Simulation summary

Mg2CoRh5B2 (P4/mbm)
functional: r2SCAN
mean atomic volume: 12.6 A^3/atom

Mn3Co6Ge2P (Immm)
functional: r2SCAN
mean atomic volume: 11.3 A^3/atom

InSbSiSe5 (P-1)
functional: r2SCAN+rVV10
mean atomic volume: 27.3 A^3/atom

Sc9B (P6322)
functional: r2SCAN
mean atomic volume: 23.6 A^3/atom

Lu₂MoO₅ (P4₂/m)
functional: r2SCAN
mean atomic volume: 12.7 A^3/atom

VAu₂N (P3m1)
functional: r2SCAN
mean atomic volume: 13.2 A^3/atom

VPdGe2 (P21/m)
functional: r2SCAN
mean atomic volume: 15.9 A^3/atom

V₂Mo (I4/mmm)
functional: r2SCAN
mean atomic volume: 13.9 A^3/atom

MgHf3 (P4/nmm), no spin
functional: r2SCAN
mean atomic volume: 22.2 A^3/atom

Hg2MnF6 (Pca21)
functional: r2SCAN+U+rVV10
mean atomic volume: 13.6 A^3/atom

LiHg₄SbTe₃ (P4̄3m)
functional: r2SCAN+rVV10
mean atomic volume: 31.6 A^3/atom

Sr5Nb4O15 (P-3c1)
functional: r2SCANh
mean atomic volume: 13.2 A^3/atom
experiment: volume = 13.30 Å³/atom (293 K, diffraction)